Computed values

Calculations on the (110) chalcopyrite magnesium silicon nitride surface (8.1 Å slab) with PBEsol yield a mean nearest-neighbour distance of 1.792 angstrom, a film thickness (nucleus to nucleus) of 6.916 angstrom and a minimum atomic pair distance r_min of 1.641 angstrom.

Calculations on the (11-20) surface of SrCaBr4 (R-3m) (10.4 Å film) with RPBE yield a conduction band minimum below the vacuum level of 2.02 eV.

With r²SCAN, we obtain for SrZrIn6 (P4/mmm, no. 123) a density of states N(E) averaged over approximately E_F ± 0.4 eV of 0.450 states/eV per atom.

With mBJ, we obtain for In4Sb3As (P-43m) (remark: doubtful: so small a gap may close between the k-points) a calculated electronic band gap of 0.03 eV.

Calculations on AlInO3 (R3c) with r²SCAN (remark: doubtful: it includes the strain energy of another functional's geometry) yield an E_mix (ref. In2O3 and Al2O3, both R-3c) of 51.73 meV/atom.

With PBE, we obtain for a film with its surfaces parallel to the (100) planes of GeSiN2O (ca. 10 Å thick, in the ordered crystal's own setting, outermost N sites occupied by P) a conduction band minimum below the vacuum level of 3.74 eV.

Calculations on the (11-20) ordered Cd0.25Hg0.25Zn0.5S surface (P3m1, no. 156) (9.8 Å slab) with r²SCAN (remark: doubtful: it includes the strain energy of another functional's geometry) yield a surface energy per unit area of 0.32 J m-2.

With MACE-MPA-0 (machine-learned potential), we obtain for a Mg_Zn^{×} center in ordered Mg0.2Zn0.8O (I-4, no. 82) (supercell size: 30 atoms, reference: pure elements) a formation energy of -2.39 eV.

Calculations on ZrSn3Te8 (R-3m, no. 166) with r²SCAN yield a density of states N(E) averaged over approximately E_F ± 0.4 eV of 0.532 states/eV per atom.

Calculations on ordered Sn0.5Ge0.5Se2 (I-4, no. 82) with PBE+D3(BJ) yield a cell volume per atom of 28.4 A^3/atom.

Calculations on a two-dimensional (2D) nanosheet of BiSbI6 (R3, no. 146) (number of layers: 2) with PBEsol+D3 yield a VBM depth below vacuum of 5.94 eV.

With PBEsol, we obtain for Cs2PbSnI6 (P4/mmm, no. 123) a crystal density of 4.751 g/cm³, a mean nearest-neighbour distance of 3.333 angstrom, a unit cell dimension a of 6.178 angstrom, a cell parameter along the c axis of 12.39 angstrom and a mean nearest-neighbour (NN) distance of iodine for a coordination number of 2 of 3.092 angstrom.

With PET-OMat-S (machine-learned potential), we obtain for γ-copper monoiodide (F-43m, no. 216) a cell volume per atom of 27.9 A^3/atom. In experiments on it, the volume is 29.08 Å³/atom (diffraction).

With PBEsol, we obtain for the (101) SrCo2P2 surface (I4/mmm, no. 139) (7.1 Å slab) a mean nearest-neighbour distance of 2.323 angstrom, a film thickness (nucleus to nucleus) of 5.992 angstrom and a minimum atomic pair distance r_min of 2.100 angstrom.

With r2SCAN+D3(BJ)-ATM, we obtain for a Si_Al center (site 2 of 3) in ordered BeAl1.5Ga0.5O4 (Pm, no. 6) (1 out of 9) (remark: doubtful: it includes the strain energy of another functional's geometry) a substitutional energy of 3.09 eV.

Calculations on a V_N^{×} center (next to 4 Al and 2 Sc) in ordered Sc0.5In0.125Al0.375N (C2/m, no. 12) (supercell size: 48 atoms, reference: pure elements) with SevenNet-l3i5 (machine-learned potential) yield a formation energy of 3.07 eV.

Calculations on NaMnO2 (sodium manganese(III) oxide) (P2/c, no. 13) with HSE06 yield a calculated largest energy gap near the Fermi level of 3.598 eV, a calculated E_gap (HOMO-LUMO) of 3.598 eV and a highest spin magnetic moment among all atomic sites of 3.302 Bohr magnetons. Experiment gives NaMnO2 (C2/m) an ordered moment of 2.92 μB (for Mn, neutron powder diffraction).

Calculations on a V_N^{×} center (next to 1 Ge and 2 Si) in ordered Ge0.5Si2.5N4 (I-4, no. 82) (simulation box of 28 atoms) with PBE yield a calculated largest energy gap near the Fermi level of 1.202 eV and a calculated E_gap (HOMO-LUMO) of 0.277 eV.

Calculations on a V_O^{×} center (site 1 of 2) in ordered Al1.5Ga0.5O3 (R3, no. 146) (supercell size: 40 atoms, reference: pure elements) with MACE-MPA-0 (machine-learned potential) yield a formation energy of 7.47 eV.

With PBE+D3(BJ), we obtain for a two-dimensional (2D) nanosheet of HfZr2Se6 (R-3, no. 148) (number of layers: 2) a cleavage energy E_cl of 0.46 J m-2.

With r²SCAN, we obtain for AlB2-type scandium diboride a cell volume per atom of 10.1 A^3/atom. In experiments on it, the volume is 10.08 Å³/atom (diffraction).

With SevenNet-0 (machine-learned potential), we obtain for a V_Te^{×} center (3-fold site) in AuBiTe4 (P2/m, no. 10) (supercell size: 24 atoms, reference: pure elements) a formation energy of 0.34 eV.

With PW91, we obtain for GaAlO3 (Cm, no. 8) an E_f of -2.44 eV/atom.

With PBE, we obtain for the (110) surface of VGeSi (F222) (8.2 Å film) a density of states N(E) averaged over approximately E_F ± 0.2 eV of 0.827 states/eV per atom.

Calculations on a neutral Cu interstitial in Ge2Si (I-4m2) (30-atom cell) with PBE yield a displacement d_max of the most displaced host atom of 0.038 angstrom.

With PBEsol, we obtain for the (010) TiIrSi surface (Pnma, no. 62) (3.8 Å slab) a surface energy per unit area of 2.55 J m-2.

With MACE-MPA-0 (machine-learned potential), we obtain for BaAl2P2 (P63/mmc) (remark: without LO-TO splitting) an ω_max(Γ) of 405 cm-1.

With SevenNet-l3i5 (machine-learned potential), we obtain for ordered Sr0.375Ca0.625 (I4/mmm, no. 139) a polycrystalline shear modulus in the Voigt-Reuss-Hill approximation of 6.27 GPa, a Young's modulus (Voigt–Reuss–Hill average) of 16.35 GPa, a highest Γ-point phonon frequency of the simulation cell of 137.8 cm-1, an alloy formation energy referenced to the Fm-3m phases of strontium and calcium of 16.66 meV/atom, a Voigt-Reuss-Hill Poisson ratio ν_VRH of 0.304 and a longitudinal wave velocity of the polycrystalline aggregate of 3.299 km s⁻¹.

With rev-vdW-DF2, we obtain for a two-dimensional (2D) nanosheet of MnSSe (P2/m, no. 10) (number of layers: 2) a density of states N(E) averaged over approximately E_F ± 0.2 eV of 0.462 states/eV per atom, a degree of spin polarisation around E_F of -36.34 % and a highest spin magnetic moment among all atomic sites of 2.691 Bohr magnetons.

Calculations on the (110) facet of ZrNF (zirconium nitride fluoride) (F-43m, no. 216) (7.3 Å slab) with HSE06 yield a calculated electronic band gap of 4.44 eV.

With PBEsol, we obtain for a H_i^{×} center in D022-TiGa3 (supercell size: 36 atoms, chemical potential limit: Ti-rich) a formation energy of 0.41 eV.

With LDA, we obtain for ordered Cd0.5Zn0.5O (R3m, no. 160) a unit cell dimension a of 3.311 angstrom, a cell parameter along the c axis of 16.85 angstrom, a crystal density of 6.532 g/cm³, a mean nearest-neighbour distance of 1.990 angstrom and a minimum atomic pair distance r_min of 1.911 angstrom.